Simulation summary

compound, space group, system, theory, remark, result, measured
antiperovskite La3InO, -, at 1.5 gigapascals, r2SCAN, -, "near-Fermi-level density of states (DOS, window half-width ≈ 0.2 eV) 0.575 states/eV per atom", -
Al6Si5, "R-3c, #167", "biaxial ε_∥ = -1.6%, (0001) plane", r2SCAN+D3(BJ)-ATM, -, energy relative to the unstrained structure 5.374 meV per atom; ⟨σ_∥⟩ (tension positive) -2.873 GPa, -
rock-salt strontium oxide, -, at 4 gigapascals, AM05, -, calculated E_gap 3.23 eV, SrO (Fm-3m) at ambient pressure: band gap 5.77 eV
Pb4CdSTe4, R-3m, "+1.6% biaxial strain in the (0001) plane, other dimensions held", DD-r2SCANH, -, calculated E_gap 1.01 eV, -
Ca2PbI6, "C2/m, #12", -, rVV10, -, ΔH_f -1.66 eV per atom, -
LuCo2BGe, "I4mm, #107", -, r2SCAN, -, c-axis resistivity–mean free path product 7.190 10⁻¹⁶ Ω m², -
La3YO4Br2I2, "I4mm, #107", -, r2SCAN+D3(BJ)-ATM, -, effective mass of electrons 0.96 m_0, -
ZrRh2Au, "P4/mmm, #123", -, HSE06, without LO-TO splitting, highest Γ-point phonon frequency 202 1/cm, -
Ga4AsBi3, "R3m, #160", -, r2SCAN+SOC, -, calculated E_gap 0.00 eV, -
CoNi3In4, "Im-3m, #229", -, HSE12, -, softest optical mode frequency at q = 0 (negative if unstable) 78.47 1/cm, -
HfZr2Pt3Ni3Zn3, "Imm2, #44", -, HSE12s, -, calculated E_gap 0.00 eV, -
WCoPt, "Imm2, #44", -, r2SCAN, -, ΔH_f -0.05 eV per atom, -
thiogallate-type cadmium aluminum selenide, -, in the unit cell of MgAl2Se4, GW (G0W0 from r2SCAN), -, calculated E_gap 3.64 eV, "unstrained CdAl2Se4 (I-4): band gap 3.08 eV (13 K, optical energy gap)"
BaLaCu2Sn2, P-3m1, -, MACE-MPA-0 (machine-learned potential), without LO-TO splitting, highest Γ-point phonon frequency 153 1/cm, -
In2GaAlP4, "R3m, #160", -, HSE06, -, calculated E_gap 1.79 eV, "Al0.25Ga0.25In0.5P (alloy, F-43m): band gap 2.25 eV (disordered alloy, at direct-indirect crossover composition)"
YAu2Si2, "I4/mmm, #139", shear strain of +2.25% between the [110] and [001] directions, r2SCAN+SOC, -, calculated E_gap 0.00 eV, -
Pb3SnTe4, "C2/m, #12", -, GAM, -, atomic volume 38.2 Å³/atom, -
Ta2Nb2AsN3, "Pmm2, #25", "biaxial ε_∥ = +1.6%, (001) plane", r2SCAN, -, atomic volume 12.7 Å³/atom, -
zircon-type hafnium silicate, -, -, LDA, -, ΔH_f -3.55 eV per atom, "formation enthalpy -2050.6 kJ/mol (hafnon (zircon structure), 298 K, drop solution calorimetry)"
BaSr3O8, "Imm2, #44", -, PBEsol, -, static relative permittivity 7.4, -
MnAlSn, "I4mm, #107", -, LDA, -, softest optical mode frequency at q = 0 (negative if unstable) 177.1 1/cm, -
CaLa2SiN, P4/mmm, -, PET-MAD-S 1.6 (machine-learned potential), -, atomic volume 24.0 Å³/atom, -
CaLaSe2, "P4/mmm, #123", -, LDA, without LO-TO splitting, highest Γ-point phonon frequency 203 1/cm, -
GaAl4P2As3, I-4m2, -, PET-OMat-S (machine-learned potential), -, softest optical mode frequency at q = 0 (negative if unstable) 73.21 1/cm, -
Mg3PtAu2, P4/mmm, -, r2SCAN, -, basal-plane resistivity due to electron-phonon scattering at 300 K 6.389 μΩ cm; c-axis ρ_e-ph at 300 K 7.694 μΩ cm; EPC constant λ 0.334; electronic mean free path at T = 300 K 16.21 nm, -
FeNi3Al4, "P4/mmm, #123", "biaxial ε_∥ = -1.2%, (100) plane", r2SCAN, without LO-TO splitting, highest Γ-point phonon frequency 400 1/cm, -
GeSi2, Imma, -2% biaxial strain in the (001) plane, HSE06, -, calculated E_gap 0.81 eV, -
MgHg2Zn3Te6, P3m1, "-3.6% uniaxial strain along [0001], other dimensions held", r2SCAN, without LO-TO splitting, highest Γ-point phonon frequency 289 1/cm, -
D019 Fe3Sn, -, "biaxial ε_∥ = +1.2%, (0001) plane", SCAN+rVV10, -, net magnetic moment μ 1.97 Bohr magnetons per atom, "unstrained Fe3Sn (P63/mmc): saturation moment per atom 1.7 μB (single crystal, 2 K, SQUID magnetometry)"
zinc-blende aluminum phosphide, "F-43m, #216", "biaxial ε_∥ = +1%, (110) plane", WC, -, energy relative to the unstrained structure 2.249 meV per atom; ⟨σ_∥⟩ (tension positive) 1.744 GPa, -
WTi2VC4, Pmm2, -, LAK, -, "near-Fermi-level density of states (DOS, window half-width ≈ 0.2 eV) 0.740 states/eV per atom", -
Nb3Sb, Pm-3n, "+2.4% biaxial strain in the (110) plane, other dimensions held", PBEsol, -, "near-Fermi-level density of states (DOS, window half-width ≈ 0.2 eV) 0.614 states/eV per atom; energy relative to the unstrained structure 25.87 meV per atom; ⟨σ_∥⟩ (tension positive) 9.064 GPa", -